Calculated properties

Within sX-LDA, K2NaCoN6O12 (Fm-3) is found to have a calculated maximum bandgap in the neighbourhood of the Fermi energy of 4.717 eV and a calculated highest occupied to lowest unoccupied eigenvalue gap of 4.717 eV.
GaAl3B4CN7 (P1) (middle pair) was studied in HISS (remark: doubtful: the cells may differ in a second way, such as a distortion that only some of them made, so their differences needn't come from the stated change), where its calculated maximum bandgap in the neighbourhood of the Fermi energy equals 3.505 eV and its calculated highest occupied to lowest unoccupied eigenvalue gap equals 3.505 eV.
Within HSE06, Fe substituting for Ga in chalcopyrite CuGaS2 (I-42d) (1 in 8) is found to have a calculated maximum bandgap in the neighbourhood of the Fermi energy of 1.348 eV, a calculated highest occupied to lowest unoccupied eigenvalue gap of 1.348 eV, a total magnetic moment per cell of 5 μB and a maximum spin magnetic moment on a single atom of 3.847 μB. Experiment gives undoped CuGaS2 (I-42d) a band gap of 2.43 eV.
PdSiS3 (C2/m) was studied in HSE06, where its calculated maximum bandgap in the neighbourhood of the Fermi energy equals 2.322 eV and its calculated highest occupied to lowest unoccupied eigenvalue gap equals 2.322 eV.
CsK2PdF5 (P4/mbm) was studied in optB88-vdW (remark: doubtful), where its calculated maximum bandgap in the neighbourhood of the Fermi energy equals 2.408 eV.
Within LDA, Mg3HgZn4Te8 (P3m1) is found to have a calculated maximum bandgap in the neighbourhood of the Fermi energy of 0.461 eV and a calculated highest occupied to lowest unoccupied eigenvalue gap of 0.461 eV.
Within HSE06, Cs2CaMnF6 (Fm-3m) is found to have a calculated maximum bandgap in the neighbourhood of the Fermi energy of 5.949 eV, a calculated highest occupied to lowest unoccupied eigenvalue gap of 5.949 eV and a maximum spin magnetic moment on a single atom of 4.502 μB.
Pd substituting for Ni in NiWO4 (P2/c) (25% Pd) was studied in HSE06 (remark: not the ground state), where its calculated maximum bandgap in the neighbourhood of the Fermi energy equals 2.387 eV, its calculated highest occupied to lowest unoccupied eigenvalue gap equals 2.387 eV, its total magnetic moment per cell equals 4 μB and its maximum spin magnetic moment on a single atom equals 1.763 μB. Measurements on NiWO4 (P2/c) find an optical gap of 3.0 eV (from a Tauc plot that assumes an indirect gap, at room temperature, by optical absorption, on a platelet of compacted powder).
Within HSE06, a neutral calcium vacancy (VCa) in CaTl2O4 (Cmcm) (42-atom cell) is found to have a calculated maximum bandgap in the neighbourhood of the Fermi energy of 0.988 eV and a calculated highest occupied to lowest unoccupied eigenvalue gap of 0.000 eV.
Within mBEEF, Sb substituting for P (site 2 of 2) in GaBP2 (Pmc21) (1 in 16) is found to have a calculated maximum bandgap in the neighbourhood of the Fermi energy of 0.522 eV and a calculated highest occupied to lowest unoccupied eigenvalue gap of 0.522 eV.
A neutral gallium vacancy (VGa) (site 1 of 4) in InGa4N5 (Cm) (30-atom cell) was studied in r2SCAN+D3(BJ)-ATM, where its calculated maximum bandgap in the neighbourhood of the Fermi energy equals 0.560 eV and its calculated highest occupied to lowest unoccupied eigenvalue gap equals 0.280 eV. Measurements on InGa4N5 (alloy, P63mc) find a band gap of 2.58 eV (film, 51 nm, band-edge photoluminescence peak).
Within HSE03, a neutral Zr vacancy in Tl2ZrSe3 (P21/m) (24-atom cell) is found to have a calculated maximum bandgap in the neighbourhood of the Fermi energy of 0.464 eV and a calculated highest occupied to lowest unoccupied eigenvalue gap of 0.464 eV.